Computed values

Within HSE06, cubic sodium tetraselenoantimonate (space group I-43m) is found to have a calculated band gap of 1.86 eV. Within r²SCAN, Y2Ni2SiTe (space group R3m) is found to have a calculated band gap of 0.46 eV. Heusler VCo2Sn was studied in PBEsol, where its formation energy equals -0.12 eV/atom. Within GFN1-xTB (tight binding), 4H-carborundum (space group P63mc) ((0001) in-plane biaxial strain of -3%) is found to have an energy relative to the unstrained cell of 32.90 meV/atom and a mean in-plane stress, positive in tension of -16.25 GPa. Co3Mn (space group Pm-3m) ((001) in-plane biaxial strain of -0.5%) was studied in MACE-MPA-0 (machine-learned potential), where its volume equals 11.2 Å³/atom. aluminum orthotantalate (AlTaO4) (space group Cmc21) (fixed ScTaO4 cell) was studied in PBE, where its calculated band gap equals 3.58 eV. Within rev-vdW-DF2, MoO2 (space group P-3m1) is found to have a volume of 11.6 Å³/atom. When MoO2 (P21/c) is measured, the volume is 10.83 Å³/atom (diffraction). Within MACE-MPA-0 (machine-learned potential), NbOsO4 (space group Cmmm) (uniaxially strained by +2% along [100], zero transverse strain) is found to have an energy relative to the unstrained cell of 4.432 meV/atom and a uniaxial stress, positive in tension of 5.979 GPa.